First-principles data

According to DFT (PBEsol), L12 NiPt3 (Pm-3m) (remark: without LO-TO splitting) has a highest Γ-point phonon frequency of 213 1/cm. At the optB88-vdW level, NbCo2Cu (Fm-3m) shows a cell volume per atom of 12 Å3/atom. At the r2SCAN meta-GGA level, ordered Ir3Si0.5Ge0.5 (No. 121) (uniaxial strain ∥ [001]: +0.75%) shows a density of states within about 0.2 eV of the Fermi energy of 0.538 states/eV per atom, an energy relative to the unstrained structure of 0.913 meV atom⁻¹ and a uniaxial stress (tension positive) of 2.694 GPa. According to HSE06 hybrid DFT, Nb2VMn3Al6 (No. 44) has an average nearest-neighbor distance around Nb (CN = 8) of 2.633 Å. At the PET-MAD-S 1.6 (machine-learned potential) level, Ti4S7Te (R3m) (remark: without LO-TO splitting) shows a highest Γ-point phonon frequency of 377 1/cm. At the evGW@r2SCAN level, InSbSe3 (No. 36) (uniaxial strain ∥ [100]: -3%) shows a theoretical min. direct gap of 1.637 eV. In the lab, unstrained InSbSe3 (Pnma) shows a band gap of 0.92 eV (optical measurement). According to LDA (VWN), PdO2 (No. 164) has an effective mass of electrons of 0.73 m_0. According to DFT (PBEsol), TiSiC2 (R3m) has a theoretical min. direct gap of 1.357 eV.